Calculated properties

r²SCAN run on YFe3 (R-3m, No. 166) finished: enthalpy of formation = 0.01 eV per atom
r²SCAN run on SrMg4Sn2 (P42/mnm, No. 136) finished: enthalpy of formation = -0.38 eV per atom
r2SCAN+rVV10 run on BaNd2ZnO5 (I4/mcm, No. 140) finished: enthalpy of formation = -3.11 eV per atom
r²SCAN run on Ag8Mg3Ga4RhF28 (P1) finished: enthalpy of formation = -2.38 eV per atom
r²SCAN run on Sc2AgAl (P4/mmm) finished: enthalpy of formation = -0.37 eV per atom
r2SCAN+rVV10 run on CrUSe4 (P21/m, No. 11) finished: enthalpy of formation = -1.03 eV per atom
HSE06 run on TiTaN3 (Pnma, No. 62) finished: enthalpy of formation = -1.15 eV per atom
r2SCAN+U run on Ca8La8Mn7Fe8ZrO48 (P1, No. 1) finished: enthalpy of formation = -2.77 eV per atom
r²SCAN run on K3Ca2RuO6 (C2/m, No. 12) finished: enthalpy of formation = -2.09 eV per atom
r²SCAN run on Na2Mo3Te3O16 (C2, No. 5) finished: enthalpy of formation = -1.75 eV per atom
BEEF-vdW run on Tb2MgPd2 (P4/mbm, No. 127) finished: enthalpy of formation = -0.76 eV per atom
r²SCAN run on dimagnesium silicide (Pnma, No. 62) finished: enthalpy of formation = -0.12 eV per atom; vs measured: Mg2Si (Fm-3m): formation enthalpy -67 kJ/mol
r2SCAN+rVV10 run on YTiSi (P4/nmm, No. 129) finished: enthalpy of formation = -0.76 eV per atom
r2SCAN+rVV10 run on NiIn15Se16S8 (Cm, No. 8) finished: enthalpy of formation = -0.57 eV per atom
r²SCAN run on TiTa3Nb3 (P21/m) finished: enthalpy of formation = 0.02 eV per atom
r²SCAN run on CdNi2TeO6 (R3, No. 146) finished: enthalpy of formation = -1.21 eV per atom
r2SCAN+rVV10 run on Cs3In2I7 (C2/m) finished: enthalpy of formation = -1.15 eV per atom
r2SCANh run on Be7ZnSn8As16 (I-4, No. 82) finished: enthalpy of formation = -0.26 eV per atom
r²SCAN run on Bi3O3S (R-3, No. 148) finished: enthalpy of formation = -0.93 eV per atom
r²SCAN run on Cd2GeSiN4 (I-4, No. 82) finished: enthalpy of formation = -0.41 eV per atom
HSE06+D3 run on MgIn2Te2Se2 (C2, No. 5) finished: enthalpy of formation = -0.70 eV per atom
r²SCAN run on Fe4Al (I4/m) finished: enthalpy of formation = -0.09 eV per atom
r2SCANh run on Bi8CoIn7O24 (P1, No. 1), treated as non-magnetic finished: enthalpy of formation = -1.46 eV per atom
r²SCAN run on FeGa4 (Im-3m, No. 229) finished: enthalpy of formation = -0.08 eV per atom